Formula, Symmetry, System, experimental value, Method, Result
orthorhombic WNbO5, Pmc21, -, -, GGA-PBEsol, density of states within about 0.4 eV of the Fermi level 0.270 states/eV per atom
monoclinic GaB3N2P2, Cm, -, -, PBE+D3(BJ), density of states within about 0.4 eV of the Fermi level 0.092 states/eV per atom
parkerite-type Bi2Pd3Se2, -, -1% equibiaxial strain in (100), -, GGA-PBE, "density of states within about 0.4 eV of the Fermi level 0.336 states/eV per atom; energy relative to the unstrained cell 1.086 meV/atom; mean in-plane stress, positive in tension -0.658 GPa"
orthorhombic Pt2MoSi3, Pmc21, -1.5% uniaxial strain parallel to [001], -, GGA-PBE, "density of states within about 0.4 eV of the Fermi level 0.218 states/eV per atom; energy relative to the unstrained cell 3.110 meV/atom; uniaxial stress, positive in tension -4.541 GPa"
trigonal Re2Pt2S7Se, P3m1, -, -, PBE+D3(BJ), density of states within about 0.4 eV of the Fermi level 0.706 states/eV per atom; spin polarisation near the Fermi level 5.02 %; largest spin moment on one atom 0.289 μB
MoW2S9, Cmmm, at 2 GPa, -, GFN1-xTB (tight binding), density of states within about 0.4 eV of the Fermi level 0.309 states/eV per atom
orthorhombic Ca2RuO4 (dicalcium ruthenate), Cmce, "+1.5% uniaxial deformation along [010], cell otherwise fixed", "Ca2RuO4 (Pbca): ordered moment 1.3 μB (for Ru, by neutron diffraction, on a powder)", GGA-PBEsol, "density of states within about 0.4 eV of the Fermi level 0.424 states/eV per atom; spin polarisation near the Fermi level -11.33 %; largest spin moment on one atom 0.876 μB; energy relative to the unstrained cell 1.467 meV/atom; uniaxial stress, positive in tension 2.968 GPa"
monoclinic Al5Co4NbTi2, Pm, -2.25% equibiaxial strain in (100), -, r²SCAN, density of states within about 0.4 eV of the Fermi level 0.698 states/eV per atom